Co3 Ru1 Sc2 (#166) by DFT (r2SCAN) → ΔHf -0.3 eV/atom
Ge1 Mn1 Ti6 (#36) by DFT (r2SCAN) → volumetric mass density 5.19 g cm⁻³, energy above the convex hull of competing phases 82 meV/atom, crystal binding energy relative to isolated atoms 4.60 eV/atom, electronic density of states at the Fermi level N(EF) 0.73 per eV per atom
millerite (NiS) (R3m) by DFT (r2SCAN) → incompressibility 77 GPa [measured: bulk modulus = 111 GPa (single crystal, single-crystal X-ray diffraction to 34.7 GPa)]
Fe2 Hf1 La1 (#59) by DFT (r2SCAN) → calculated band gap 0.0 eV
Na1 O8 V4 (#76) by r2SCAN+U → maximum on-site magnetic moment 1.41 Bohr magnetons, magnetization 0.40 T, FM stabilisation energy against the most favourable competing order 5 meV per magnetic atom
BiGeNbSe6 (C2/c) by r2SCAN+rVV10 → volumetric mass density 5.77 g cm⁻³, energy above the convex hull of competing phases 56 meV/atom, crystal binding energy relative to isolated atoms 3.80 eV/atom
2H-WS2 by r2SCAN+D4 → ΔHf -0.9 eV/atom [measured: formation enthalpy = -62 kcal/mol (298 K)]
Ba2 Fe3 O7 (#160) by DFT (r2SCAN) → shear modulus of elasticity 17 GPa, tensile modulus 45 GPa
BaTiS3 (P63cm), (21-30) surface by DFT (r2SCAN) → surface energy 0.4 J/m2
Fe5 Si1 (#164) by DFT (r2SCAN) → atomic volume 11 Å³ per atom
Ba1 Mo2 O7 (#2), no spin by DFT (r2SCAN) → atomic volume 15 Å³ per atom
O6 Rh3 Sc1 (#164) by DFT (r2SCAN) → volumetric mass density 5.79 g cm⁻³, energy above the convex hull of competing phases 232 meV/atom, crystal binding energy relative to isolated atoms 5.14 eV/atom, electronic density of states at the Fermi level N(EF) 0.48 per eV per atom
P3 Re2 Ru1 Zn2 (#10) by r2SCAN+rVV10 → volumetric mass density 10.34 g cm⁻³, energy above the convex hull of competing phases 93 meV/atom, crystal binding energy relative to isolated atoms 4.89 eV/atom, electronic density of states at the Fermi level N(EF) 0.37 per eV per atom
Cr2 S5 Y2 (#2) by r2SCAN+rVV10 → maximum on-site magnetic moment 3.39 Bohr magnetons, magnetization 0.00 T, FM stabilisation energy against the most favourable competing order -33 meV per magnetic atom
Mg2InO4 (Cm) by DFT (r2SCAN) → volumetric mass density 4.86 g cm⁻³, energy above the convex hull of competing phases 99 meV/atom, crystal binding energy relative to isolated atoms 4.72 eV/atom, electronic density of states at the Fermi level N(EF) 0.13 per eV per atom
Mn2 Nb9 S6 (#189), double counting: fixed, bands: pbesol, kelvin: 600 by PBEsol+DMFT at 600 K with a fixed double counting → proportion of states on the magnetic ions at the poorer edge of the DMFT band gap, defined as 0 if the gap is absent or set by a broad band 0.00 %